Simulation summary

Q: What does r²SCAN+rVV10 give for 1T-TiSe₂ (under biaxial strain of -2.4% in the (0001) plane)?
A: The cell volume per atom is 21 Å³/atom.
In experiments on unstrained TiSe2 (P-3m1), the volume is 21.80 Å³/atom (diffraction).

Task: estimate the PBE result for AlCu₃Ni₂ (No. 6) (+2.4% (001) biaxial strain, out-of-plane dimension fixed).
Answer: mean NN distance 2.533 Å, minimum first-shell distance around Ni 2.467 Å and longest Ni bond length in the first coordination shell 2.689 Å